Simulation summary

The (010) surface plane of orthorhombic titanium monosilicide (TiSi) (Cmmm) (d_slab = 10.5 Å) was studied in PET-OMat-S (machine-learned potential), where its surface energy equals 1.03 J/m2.
Within PBEsol, a (001) film of ZrSiO4 (about 8 Å thick, with S for the outermost O) is found to have a mean distance to the nearest neighbour of 1.840 Å, a height between the outermost atoms of 8.381 Å and a distance from a replaced site to the nearest atom of the rest of the film of 2.107 Å.
The (100) surface plane of orthorhombic CrO4Ti (Cmmm) (d_slab = 9.6 Å) was studied in optB88-vdW, where its density of states within about 0.2 eV of the Fermi level equals 0.354 states/eV per atom, its spin polarisation near the Fermi level equals 100 % and its largest spin moment on one atom equals 2.107 μB.
A neutral H interstitial in Ta2TiC3 (Immm) (30-atom cell, from the pure elements) was studied in optB88-vdW (remark: doubtful: it includes the strain energy of another functional's geometry), where its formation energy equals 1.96 eV.
Within PBE+D3, a neutral vacant magnesium site (Va(Mg)) in rutile magnesium difluoride (P4_2/mnm) (24-atom supercell at +1.5% (001) epitaxial strain) is found to have a computed widest gap near the Fermi level of 7.133 eV and a computed gap between filled and empty levels of 0.000 eV. In experiments on undoped MgF2 (P42/mnm), the band gap is 12.4 eV (reflectance).
The (010) surface plane of orthorhombic Mo2Ta2W (Fmmm) (d_slab = 6.8 Å) was studied in PBEsol, where its mean distance to the nearest neighbour equals 2.713 Å, its distance between the film's outermost nuclei equals 4.644 Å and its shortest distance between two atoms equals 2.673 Å.
Cl substituting for Te in rock-salt PbTe (Fm-3m) (1 in 16) was studied in PBEsol, where its lattice constant a equals 6.436 Å, its mean distance from the doped site to its 6 nearest neighbours equals 3.249 Å and its change in volume per atom equals -0.456 %.
Within HSE06@PBE, the (11-20) surface plane of rhombohedral Cd2SeTe (R3m) (d_slab = 8.9 Å) is found to have a computed band gap of 2.04 eV.